Simulation summary

[DFT-r2SCAN] RhSeI (space group P2₁/m, monoclinic), isolated sheet, 2-layer: theoretical bandgap = 1.15 eV
[DFT-HSE06] Cd4SSeTe2 (space group I-42m): theoretical maximum gap around the Fermi energy = 1.356 eV, theoretical energy gap between occupied and unoccupied states = 1.356 eV
[PET-OMAD-S (machine-learned potential)] (010)-oriented ScHf₂Zr₃N₆ surface (space group C2/m, monoclinic), d_slab = 9.6 Å: surface energy σ = 3.06 J/m2
[DFT-HSE06] (100)-oriented FeIr₂Pt surface (space group I4̄m2, tetragonal), d_slab = 5.7 Å (remark: doubtful: it includes the strain energy of another functional's geometry): surface energy σ = 2.68 J/m2
[DFT-HSE06] Bi₃TaO₇ (space group C222₁, orthorhombic): theoretical maximum gap around the Fermi energy = 3.408 eV, theoretical energy gap between occupied and unoccupied states = 3.408 eV
[DFT-HSE06] (100)-oriented MgLa₂SiO₆ surface (space group I4/m, tetragonal), d_slab = 5.4 Å: theoretical bandgap = 5.07 eV
[DFT (LDA)] NbPtS₂TeSe (space group P1, triclinic): theoretical bandgap = 0.00 eV
[MACE-MPA-0 (machine-learned potential)] La4NiPt3Sn2 (space group Cm): mean atomic volume = 24.9 Å³ per atom
[optB88-vdW] ordered Hf₀.₆Zr₀.₄Se₁.₄Te₀.₆ (space group P3m1, trigonal), substitutional iodine impurity at the selenium site (site 6 of 7), 1-in-21 replacement: N(E) within ~0.4 eV of EF = 0.267 states/eV per atom
[DFT-r2SCAN] ordered In₀.₂₅Ga₀.₂₅Al₀.₅N (space group P4̄2c, tetragonal), substitutional germanium impurity at the indium site, 1-in-4 replacement: lattice constant a = 4.546 Å, unit-cell edge length c = 9.028 Å, average distance from the impurity site to the 4 nearest atoms = 1.937 Å, relative change in volume per atom = -1.069 %
[DFT-PBEsol] LuNi₄Cd (space group F4̄3m, cubic): N(E) within ~0.4 eV of EF = 0.859 states/eV per atom
[DFT-PBEsol] MnCr₂TeO₈ (space group Cmmm, orthorhombic), neutral tellurium-on-chromium antisite, 24-atom supercell (remark: not the ground state): average nearest-neighbor outward relaxation at the defect site = 0.109 Å, largest displacement of a host atom = 0.233 Å
[AM05] CaIn₂Ge₂ (space group P3̄m1, trigonal), substitutional lanthanum impurity at the calcium site, 1-in-6 replacement (remark: doubtful: it includes the strain energy of another functional's geometry): ΔE_sub = -0.52 eV
[DFT-PBEsol] LiMgH3 (space group R-3), (11-20) surface, 5.0 Å film: theoretical Eg (direct) = 2.753 eV
[DFT-r2SCAN] ZrGaSe (space group P4/nmm), (100) surface, 5.5 Å film: E_vac − EF = 4.03 eV
[DFT-PBEsol] TaV₂N₃ (space group R32, rhombohedral): E_f = -1.33 eV/atom
[HSE06+D3(BJ)] bismuth selenide chloride (space group P2₁/m, monoclinic): arithmetic mean of the Voigt and Reuss shear moduli = 13.71 GPa, Young's modulus (Voigt–Reuss–Hill average) = 35.02 GPa, VRH Poisson's ratio = 0.277
[DFT-r2SCAN] ZrNi2 (space group I4/mmm): mean atomic volume = 14.2 Å³ per atom; vs lab value: ZrNi2 (Fd-3m): volume = 13.78 Å³/atom (diffraction)
[evGW0@r2SCAN] Cs2Au2SnS4 (space group C2/c): theoretical maximum gap around the Fermi energy = 3.875 eV, theoretical energy gap between occupied and unoccupied states = 3.875 eV
[SCAN+rVV10] HfV2MoO6 (space group R3): max. atomic spin moment ms = 2.089 μB
[DFT-HSE06] RbGdO2 (space group R-3m), (11-20) surface, 5.3 Å film: max. atomic spin moment ms = 6.933 μB
[DFT-PBEsol] β-dibarium titanate, substitutional iron impurity at the titanium site, 1-in-4 replacement: total magnetic moment per cell = 4 μB, max. atomic spin moment ms = 2.704 μB
[r2SCAN+rVV10] Pb₇Bi₄Se₁₃ (space group P1̄, triclinic), neutral selenium vacancy (site 7 of 7), 48-atom host supercell, chemical potentials taken from the elemental phases (remark: doubtful: it includes the strain energy of another functional's geometry): ΔEf = 2.06 eV
[DFT-r2SCAN] monoclinic ZrO2 (space group P21/c), W substituting for Zr, 1 in 8 (remark: doubtful: differences from other cells or methods may come from unequal k-meshes, smearings or other settings): max. atomic spin moment ms = 1.045 μB
[DFT-r2SCAN] In2GaAlP4 (space group Pm): lattice constant a = 6.976 Å, b lattice parameter = 4.012 Å, unit-cell edge length c = 13.31 Å
[HLE17] (100)-oriented ordered CsCl₀.₇₅Br₀.₂₅ surface (space group I4/mmm, tetragonal), d_slab = 10.5 Å: EA = 1.20 eV
[DFT-HSE06] (101)-oriented Zr₄CoGa surface (space group P4/mcc, tetragonal), d_slab = 4.1 Å: N(E) within ~0.2 eV of EF = 0.722 states/eV per atom
[DFT-HSE06] FeAlF₆ (space group P3̄1c, trigonal), neutral iron vacancy, 48-atom supercell: theoretical energy gap between occupied and unoccupied states = 3.014 eV, total magnetic moment per cell = 28 μB, max. atomic spin moment ms = 4.296 μB
[optB88-vdW] Ir₅Al (space group Cmmm, orthorhombic), substitutional platinum impurity at the iridium site (site 1 of 3), 1-in-30 replacement: N(E) within ~0.4 eV of EF = 0.872 states/eV per atom
[DFT-r2SCAN] Bi₆SbAs₃Se₄ (space group P1, triclinic) (remark: doubtful: this method may have relaxed the cell to another structure than the given one): N(E) within ~0.4 eV of EF = 0.209 states/eV per atom, mixing enthalpy with respect to C2/m Bi₃Sb₂Se₂ and C2/m Bi₃As₂Se₂ = 2.506 meV per atom
[DFT-PBEsol] HfZrW2C4 (space group C2/m): compression modulus = 317 GPa
[DFT (LDA)] beta-zinc(II) oxalate, substitutional silver impurity at the zinc site, 1-in-4 replacement (remark: doubtful: it includes the strain energy of another functional's geometry): ΔE_sub = 3.52 eV